| Compound | Symmetry | Case | Method | Remark | Magnetic moment [μB per atom] | observed |
|---|---|---|---|---|---|---|
| RuWO4 | - | (100) slab, film thickness ca. 10 Å, Miller indices {110} in the underlying tetragonal lattice, Se substitution at the outermost O positions | LDA | - | 0.10 | - |
| MnMoO4 | P2/c | - | HSE06 | not the ground state | 0.50 | - |
| NiPd | R-3m, no. 166 | - | PBE | - | 0.54 | - |
| CrCuSe2 | R3m, no. 160 | - | PBE | - | 0.75 | - |
| Ni3Co2 (001) | Immm, no. 71 | t_film = 12.2 Å | LDA | - | 1.05 | - |
| Mn2IrGe | F-43m | - | r2SCAN | - | 1.77 | - |
| TiSi | - | (001) slab, thickness ~10 Å, Al replacing the outermost Si atoms | PBEsol | - | 0.15 | - |
| spinel Cr2ZnS4 | - | - | BLYP | - | 0.86 | saturation moment per atom = 0.8571 μB (single crystal, in a saturating field, 1.5 K, pulsed-field magnetisation) |
| NaMnP | P4/nmm | (100) surface, 3.8 Å film | PBE | - | 0.95 | - |
| Fe2BaSe3 (001) | Pnma, no. 62 | t_film = 4.5 Å | PBEsol | not the ground state | 1.33 | - |
| Cu2Ni | - | (010) slab, thickness ~11 Å, Ag replacing the outermost Cu atoms | WC | doubtful | 0.05 | - |
| VNbO4 | Imm2 | - | PBEsol | - | 0.33 | - |
| CrCl3 | C2/m | - | rSCAN | - | 0.75 | CrCl3 (R-3): saturation moment per atom = 0.72 μB (in a saturating field, magnetometry) |
| TaVTe4 | P2/m, no. 10 | nanosheet, 2-layer slab | MS2 | - | 0.28 | - |
| NiPtFe6 | P-6m2, no. 187 | - | r2SCAN | - | 2.34 | - |
| rock-salt MnO (110) | Fm-3m, no. 225 | t_film = 9.4 Å | LDA | not the ground state | 2.30 | - |
| Ni3Pd2Co (010) | Amm2, no. 38 | t_film = 7.5 Å | PBE | - | 0.82 | - |
| NbTa2TiO8 | Imm2, no. 44 | - | PBEsol | doubtful | 0.07 | - |
| Co3Ga | P63/mmc | - | WC | - | 0.96 | - |
| ordered Hf0.5Ti0.5VO4 | Pm, no. 6 | - | LAK | - | 0.17 | - |
| Ni3FeB4 | Amm2, no. 38 | - | r2SCAN | - | 0.18 | - |
| Al2CuTi3 (001) | P2/m, no. 10 | t_film = 13.6 Å | LDA | - | 0.00 | - |
| O3-type CrNaS2 | - | - | r2SCAN+rVV10 | - | 0.75 | - |
| HgMnSSe (11-20) | P3m1, no. 156 | t_film = 8.3 Å | PBE | - | 1.25 | - |